Computed values

Calculations on ordered W0.5Mo0.5Te2 in P2_1/m, #11 with PBE+rVV10L (remark: doubtful: it includes the strain energy of another functional's geometry) yield a formation enthalpy of -0.15 eV per atom.
Calculations on a neutral In-on-Se antisite defect in β-indium monoselenide (32-site supercell) with r²SCAN+D3(BJ) yield an average outward breathing displacement of the defect's nearest neighbours of -0.066 Å and a maximum host-atom displacement Δr_max of 0.074 Å.
With r²SCAN+D3(BJ), we obtain for zinc-blende cuprous chloride(110) (9.4-Å-thick slab) an electron affinity χ of 3.96 eV.
With SevenNet-0+D3(BJ) (machine-learned potential), we obtain for a neutral Mo vacancy (site 1 of 4) in ordered MoS1.75Se0.25 in P3m1, #156 (48-atom supercell, referenced to the pure elements) a formation energy E_f of 5.92 eV.
Calculations on PtNi3(110) in P4/mmm, #123 (7.4-Å-thick slab) with PBEsol yield an electron work function of 5.24 eV.
Calculations on a two-dimensional structure of NbSSe in R3m, #160 (2 monolayers) with PBE+D3(BJ) yield a mean NN distance of 2.507 Å, a thickness t measured between outermost atomic centres of 9.312 Å and an average spacing between neighboring layers of 6.066 Å.
With r2SCAN, we obtain for ScGa2 in Fd-3m, #227 a formation enthalpy of -0.57 eV per atom.
With PBE, we obtain for the (001) surface of C49 TiSi2 in Cmcm (5.3 Å film) (remark: doubtful: it includes the strain energy of another functional's geometry) a surface formation energy of 1.71 J/m2.
Calculations on a two-dimensional structure of HfSn2Te5Se with PET-OMat-S (machine-learned potential) yield a formation enthalpy of -0.37 eV per atom.
Calculations on lanthanum scandate (LaScO3) in C2/m, #12 with PBE yield a calculated energy gap of 3.27 eV. Experiment gives LaScO3 (Pnma) a band gap of 6.0 eV (onset of optical conductivity).
Calculations on a neutral Ge-on-Si antisite (site 1 of 2) in SnGe5Si2 in P3m1 (32-atom cell, from the pure elements) with PET-MAD-S 1.6 (machine-learned potential) yield a formation energy E_f of -0.06 eV.
Calculations on C40 vanadium disilicide(0001) (4.2-Å-thick slab) with r2SCAN yield an average DOS within approximately ±0.2 eV of the Fermi level of 0.718 states/eV per atom.
Calculations on RuCo5Ni(010) in Cm, #8 (3.8-Å-thick slab) with PBE yield a magnetic moment of 1.56 μB/atom.
With PET-OMAD-S (machine-learned potential), we obtain for HfZr2MoC4 in Cm, #8 a formation enthalpy of -0.74 eV per atom.
With PBEsol, we obtain for a neutral Si vacancy in chalcopyrite beryllium silicon nitride (32-atom supercell, referenced to the pure elements) a formation energy E_f of 9.05 eV.
Calculations on potassium hexafluoroarsenate (KAsF6) in R-3, #148 with r2SCAN yield an a-axis length of 7.263 Å, a c of 7.141 Å, a density of 3.482 g/cm^3, a mean NN distance of 1.882 Å and a minimum distance between any two atoms of 1.746 Å. Measurements on it find a = 7.39 Å (single crystal, single-crystal XRD).
Calculations on Ga2Al3As3Sb2 in Cm with PBE yield a frequency of the lowest Γ-point optical mode (negative values denote imaginary frequencies) of 55.85 1/cm.
With vdW-DF-C09, we obtain for Al3InBP5 in Cm, #8 a cell volume per atom of 19.6 Å³/atom.
Calculations on Sc2GaAl3N6 in C2/m with PBE+D2 (remark: doubtful: it includes the strain energy of another functional's geometry) yield a ScAlN2–GaAlN2 mixing energy (R-3m endmembers as reference) of 5.900 meV atom⁻¹.
With LDA, we obtain for ordered Ga0.2Al0.8As0.6Sb0.4(11-20) in R3m, #160 (6.3-Å-thick slab) (remark: doubtful: it includes the strain energy of another functional's geometry) a surface formation energy of 0.80 J/m2.
Calculations on scheelite lanthanum niobate with vdW-DF yield a formation enthalpy of -3.38 eV per atom.
With PBE, we obtain for AuCuSnBi(11-20) in P3m1, #156 (8.9-Å-thick slab) a mean NN distance of 2.698 Å, a slab thickness between the outermost nuclei of 6.846 Å and a minimum distance between any two atoms of 2.650 Å.
Calculations on ordered YSc0.5Al0.5Ga2N4 in C2/m, #12 with PET-MAD-S 1.6 (machine-learned potential) yield a formation enthalpy of -0.95 eV per atom.
Calculations on a neutral P vacancy in SrCuP in P63/mmc (24-atom cell, from the pure elements) with PBEsol yield a formation energy E_f of 3.68 eV.